Compound & Symmetry & Functional & Result & observed \\
\hline
zinc-blende GeSi & - & r2SCANh & calculated band gap 1.18 eV & Si0.5Ge0.5 (alloy, amorphous): optical gap 1.43 eV (film, hydrogenated a-Si,Ge:H, about 50 at.% Ge, magnetron sputtered, Tauc plot) \\
Ag₂CuPTe₄ & I-4 & HSEsol & magnetic moment 0.00 μB/atom & - \\
BaO₃Zn₂ & Immm & ensemble Monte Carlo (on r2SCAN's valleys corrected by HSE06) & maximum drift velocity of electrons 1.96 10⁷ cm/s; field at which electrons reach 90% of their maximum velocity 330 kV/cm; electron mobility along the field by Monte Carlo 120 cm²/(V s); mean energy of electrons at 300 kV/cm 0.149 eV; mean velocity of electrons over their first 50 nm at 300 kV/cm 1.59 10⁷ cm/s; drift velocity of electrons at 300 kV/cm 1.65 10⁷ cm/s & - \\
CuInSnS4 & Imma & r2SCAN+rVV10 & bulk modulus 82 GPa & - \\
B₂CoFe₂ & P4/mbm & r2SCAN & magnetic moment 1.25 μB/atom & - \\
BrMoTe₄ & P-1 & r2SCAN+rVV10 with the gap of HSE06, with independent particles & film's extinction coefficient k at 193 nm 1.43; film's refractive index n at 193 nm 1.53 & - \\
(112)-oriented Al₂GaMn surface & I4/mmm & r2SCAN & work function 4.26 eV & - \\
C₄RuSc₃ & Immm & r2SCAN & volume 11.5 Å³/atom & volume 11.51 Å³/atom (293 K, diffraction) \\